Computed values

Within r2SCAN+rVV10, triclinic Cu₃W₂Cl₉ (P1) is found to have a largest atom-resolved magnetic moment of 1.22 μB, a magnetization of 0.00 T and a lowest energy among non-FM spin configurations, referenced to FM of -113 meV per magnetic atom.

pyrochroite Mn(OH)₂ (P-3m1) was studied in r2SCAN+U+rVV10, where its largest atom-resolved magnetic moment equals 4.29 μB, its magnetization equals 0.00 T and its lowest energy among non-FM spin configurations, referenced to FM equals -2 meV per magnetic atom. Experimentally, it has an ordered moment of 4.9 μB (trigonal, for Mn, 4.2 K).

Within r2SCAN+rVV10, spinel CdCr₂S₄ is found to have a largest atom-resolved magnetic moment of 2.79 μB and a magnetization of 0.52 T. Experimentally, CdCr2S4 (Fd-3m) has an ordered moment of 3 μB (normal cubic spinel, single crystal, for Cr, 2 K, SQUID magnetometry) and a saturation moment per atom of 0.793 μB (spinel, single crystal, 4.2 K, vapor transport grown).

Within r2SCAN+U, CuNi2O3 (Cmcm) is found to have a largest atom-resolved magnetic moment of 1.64 μB and a magnetization of 0.00 T.

Within r2SCAN, CaIrO3-type NaCoF₃ is found to have a largest atom-resolved magnetic moment of 2.60 μB, a magnetization of 0.00 T and a lowest energy among non-FM spin configurations, referenced to FM of -36 meV per magnetic atom. As measured, NaCoF3 (Pnma) has an ordered moment of 2.89 μB (for Co, at 4 K, by neutron diffraction, on a powder).

Within r2SCAN+rVV10, tetragonal GdScSb (P4/nmm) is found to have a largest atom-resolved magnetic moment of 7.34 μB, a magnetization of 0.07 T, an abs((N_↑ − N_↓)/(N_↑ + N_↓)) at EF of 42 % and a lowest energy among non-FM spin configurations, referenced to FM of -38 meV per magnetic atom.

tetragonal LiCoCrF₆ (P4₂nm) was studied in r2SCAN+U, where its largest atom-resolved magnetic moment equals 2.64 μB, its magnetization equals 0.00 T and its lowest energy among non-FM spin configurations, referenced to FM equals -8 meV per magnetic atom.

Tl2CuNiF6 (P4/mmm) was studied in r2SCAN (remark: the magnetic order is undecided), where its largest atom-resolved magnetic moment equals 1.68 μB and its magnetization equals 0.00 T.

monoclinic Li₂NiFe₂O₅ (C2/m) was studied in r2SCAN+U, where its largest atom-resolved magnetic moment equals 4.00 μB, its magnetization equals 1.28 T and its lowest energy among non-FM spin configurations, referenced to FM equals -43 meV per magnetic atom.

tetragonal CsMnAs (P4/nmm) was studied in PBE, where its largest atom-resolved magnetic moment equals 3.47 μB, its magnetization equals 0.00 T, its abs((N_↑ − N_↓)/(N_↑ + N_↓)) at EF equals 0.0 % and its lowest energy among non-FM spin configurations, referenced to FM equals -346 meV per magnetic atom.

monoclinic Ca₂CrVO₆ (P2₁/c) was studied in r2SCAN+U, where its largest atom-resolved magnetic moment equals 2.28 μB, its magnetization equals 0.00 T and its lowest energy among non-FM spin configurations, referenced to FM equals -34.4 meV per magnetic atom.

monoclinic K₂F₅ (C2/m) was studied in r2SCAN+rVV10, where its largest atom-resolved magnetic moment equals 0.48 μB, its magnetization equals 0.10 T and its lowest energy among non-FM spin configurations, referenced to FM equals 0.0 meV per magnetic atom.

cubic Ba₂SnTcO₆ (Fm-3m) was studied in r2SCAN, where its largest atom-resolved magnetic moment equals 1.70 μB, its magnetization equals 0.00 T and its lowest energy among non-FM spin configurations, referenced to FM equals -22 meV per magnetic atom.

hexagonal Co₃Pd (P6₃/mmc) was studied in r2SCAN, where its largest atom-resolved magnetic moment equals 2.05 μB, its magnetization equals 1.46 T, its abs((N_↑ − N_↓)/(N_↑ + N_↓)) at EF equals 38 % and its lowest energy among non-FM spin configurations, referenced to FM equals 95 meV per magnetic atom.

Within r2SCAN, LiY2Tl (Fm-3m) is found to have a largest atom-resolved magnetic moment of 0.11 μB, a magnetization of 0.05 T, an abs((N_↑ − N_↓)/(N_↑ + N_↓)) at EF of 36 % and a lowest energy among non-FM spin configurations, referenced to FM of 3 meV per magnetic atom.

Within r2SCAN, rhombohedral Mn₂TiTaO₆ (R3) is found to have a largest atom-resolved magnetic moment of 4.08 μB, a magnetization of 0.00 T and a lowest energy among non-FM spin configurations, referenced to FM of -14 meV per magnetic atom.

Within r2SCAN, tetragonal MgMn₂Pd₄Sb (P4/mmm) is found to have a largest atom-resolved magnetic moment of 4.28 μB, a magnetization of 0.00 T, an abs((N_↑ − N_↓)/(N_↑ + N_↓)) at EF of 0.0 % and a lowest energy among non-FM spin configurations, referenced to FM of -14 meV per magnetic atom.

beta-MnO₂ was studied in r2SCANh, where its largest atom-resolved magnetic moment equals 2.47 μB, its magnetization equals 0.00 T and its lowest energy among non-FM spin configurations, referenced to FM equals -39 meV per magnetic atom. Experimentally, MnO2 (P42/mnm) has an ordered moment of 2.34 μB (for Mn).

orthorhombic NaTiO₂ (Pmmn) was studied in r2SCAN, where its largest atom-resolved magnetic moment equals 0.57 μB, its magnetization equals 0.00 T, its abs((N_↑ − N_↓)/(N_↑ + N_↓)) at EF equals 0.0 % and its lowest energy among non-FM spin configurations, referenced to FM equals -49.9 meV per magnetic atom.

Within r2SCAN+rVV10, tetragonal FeCoPt₂ (I4/mmm) is found to have a largest atom-resolved magnetic moment of 3.36 μB, a magnetization of 1.29 T, an abs((N_↑ − N_↓)/(N_↑ + N_↓)) at EF of 33 % and a lowest energy among non-FM spin configurations, referenced to FM of 20 meV per magnetic atom.

Within r2SCAN, monoclinic Cs₂Li₃CrTe₄ (P2₁/m) is found to have a largest atom-resolved magnetic moment of 3.27 μB, a magnetization of 0.11 T and a lowest energy among non-FM spin configurations, referenced to FM of 0.0 meV per magnetic atom.

Within PBE0, cubic Ba₂ZrReO₆ (Fm-3m) is found to have a largest atom-resolved magnetic moment of 1.43 μB, a magnetization of 0.00 T and a lowest energy among non-FM spin configurations, referenced to FM of -78 meV per magnetic atom.

Within r2SCAN, tetragonal GdReO₄I₂ (I-4m2) is found to have a largest atom-resolved magnetic moment of 6.92 μB, a magnetization of 0.00 T and a lowest energy among non-FM spin configurations, referenced to FM of -1 meV per magnetic atom.

tetragonal TaCo₂ (I4/mmm) was studied in r2SCAN, where its largest atom-resolved magnetic moment equals 1.61 μB, its magnetization equals 0.00 T, its abs((N_↑ − N_↓)/(N_↑ + N_↓)) at EF equals 0.0 % and its lowest energy among non-FM spin configurations, referenced to FM equals -20 meV per magnetic atom.

cubic K₂CoCl₆ (Fm-3m) was studied in PBE, where its largest atom-resolved magnetic moment equals 0.86 μB, its magnetization equals 0.05 T, its abs((N_↑ − N_↓)/(N_↑ + N_↓)) at EF equals 95 % and its lowest energy among non-FM spin configurations, referenced to FM equals 2 meV per magnetic atom.

rhombohedral CrS (R3m) was studied in r2SCAN, where its largest atom-resolved magnetic moment equals 3.12 μB, its magnetization equals 0.00 T, its abs((N_↑ − N_↓)/(N_↑ + N_↓)) at EF equals 0.0 % and its lowest energy among non-FM spin configurations, referenced to FM equals -171 meV per magnetic atom. As measured, CrS (monoclinic, C2/c) has an ordered moment of 3.4 μB (for Cr, neutron diffraction).

triclinic CoFeF₆ (P-1) was studied in r2SCAN+U, where its largest atom-resolved magnetic moment equals 4.06 μB, its magnetization equals 0.00 T and its lowest energy among non-FM spin configurations, referenced to FM equals -146 meV per magnetic atom.

Within r2SCAN+U, Li2Co3F8 (P4332) (remark: the magnetic order is undecided) is found to have a largest atom-resolved magnetic moment of 2.63 μB and a magnetization of 0.70 T.

orthorhombic Fe₃Se₄Br (Pmn2₁) was studied in r2SCAN+rVV10, where its largest atom-resolved magnetic moment equals 3.49 μB, its magnetization equals 0.00 T and its lowest energy among non-FM spin configurations, referenced to FM equals -459 meV per magnetic atom.

cubic Ba₆MgSnO₂ (Fm-3m) was studied in r2SCAN+rVV10, where its largest atom-resolved magnetic moment equals 0.36 μB, its magnetization equals 0.07 T, its abs((N_↑ − N_↓)/(N_↑ + N_↓)) at EF equals 44 % and its lowest energy among non-FM spin configurations, referenced to FM equals 27 meV per magnetic atom.

Within r2SCAN, cubic Mn₃FeCo₈Si₄ (Pm-3m) is found to have a largest atom-resolved magnetic moment of 3.15 μB, a magnetization of 1.40 T, an abs((N_↑ − N_↓)/(N_↑ + N_↓)) at EF of 100 % and a lowest energy among non-FM spin configurations, referenced to FM of 116 meV per magnetic atom.

Within r2SCAN, monoclinic Na₈Fe₃S₈ (C2) is found to have a largest atom-resolved magnetic moment of 3.45 μB and a lowest energy among non-FM spin configurations, referenced to FM of -214.8 meV per magnetic atom.